First-principles data

orthorhombic NaZnHBr2 [Pmmm] by MACE-MPA-0 (machine-learned potential) => cell volume per atom 20.3 Å³/atom
CoAs2 [Pa-3] by optB88-vdW => cell volume per atom 16.4 Å³/atom [experiment: CoAs2 (P21/c): volume = 15.42 Å³/atom (diffraction)]
orthorhombic Ta2O5 [Pmmn], +1.5% uniaxial strain along [001] by PET-OMAD-S (machine-learned potential) => cell volume per atom 13.9 Å³/atom [experiment: unstrained Ta2O5 (Pmmm): volume = 12.73 Å³/atom (diffraction)]
orthorhombic PbHgSSe [Pmm2] by PBE => cell volume per atom 28.2 Å³/atom
monoclinic SnIn [C2/m] by revPBE => cell volume per atom 29.2 Å³/atom
rhombohedral ordered Ge0.75Si0.25 [R-3m] by GFN1-xTB (tight binding) => cell volume per atom 23.7 Å³/atom
ZnSc2O4 spinel by MACE-MPA-0 (machine-learned potential) => cell volume per atom 12.2 Å³/atom
ZnGeN2 [R3m], at 7.5 GPa by PBEsol => cell volume per atom 11.1 Å³/atom [experiment: ZnGeN2 (Pna21) at ambient pressure: volume = 11.40 Å³/atom (diffraction)]
Al2InGaO6 [P-6m2] by r2SCAN => cell volume per atom 10.8 Å³/atom
monoclinic GeSiN2O [P21], +2.25% biaxial strain in the (100) plane by PET-OMat-S (machine-learned potential) => cell volume per atom 13.6 Å³/atom
tetragonal K2ZnHgBr6 [P4/mmm], at 4.5 GPa by MACE-MPA-0 (machine-learned potential) => cell volume per atom 29.0 Å³/atom
HgZnTe2 [R3m] by rev-vdW-DF2 => cell volume per atom 33.1 Å³/atom
tetragonal ZnFeSe2 [P-4m2] by rev-vdW-DF2 (remark: not the ground state) => cell volume per atom 21.7 Å³/atom
trigonal Si3Ge2Sn [P3m1], +1.5% uniaxial strain along [1-100] by LDA => cell volume per atom 22.5 Å³/atom
orthorhombic Li2SrNb2O7 [Cmcm] by PBE => cell volume per atom 12.0 Å³/atom [experiment: volume = 11.74 Å³/atom (diffraction)]
hexagonal Hf3Sn3N8 [P-6] by r2SCAN => cell volume per atom 16.8 Å³/atom
monoclinic Al4AsPSb2 [Pm], Pm order with 46% unlike pairs by PET-OMat-S (machine-learned potential) => cell volume per atom 25.9 Å³/atom
rhombohedral SrCdF4 [R-3m], at 12 GPa by PBEsol => cell volume per atom 13.1 Å³/atom
hexagonal Li2CO3 [P63/m] by revPBE+D3 => cell volume per atom 9.0 Å³/atom [experiment: Li2CO3 (C2/c): volume = 9.74 Å³/atom (diffraction)]
SrB12Si [P4/mmm] by SevenNet-l3i5 (machine-learned potential) => cell volume per atom 10.3 Å³/atom
tetragonal ordered Sc0.5In0.5N [P4/mmm], +3.6% uniaxial strain along [110] by LDA => cell volume per atom 11.9 Å³/atom
ScBiO3 [R3c] by MACE-MPA-0+D3(BJ) (machine-learned potential) => cell volume per atom 13.8 Å³/atom [experiment: ScBiO3 (C2): volume = 13.73 Å³/atom (diffraction)]
cubic spinel AgIn5S8 [F-43m], +1% biaxial strain in the (001) plane by PBEsol => cell volume per atom 22.6 Å³/atom
trigonal Mo4SSe5Te2 [P3m1], +1.6% biaxial strain in the (0001) plane by PBE+D3(BJ) => cell volume per atom 20.9 Å³/atom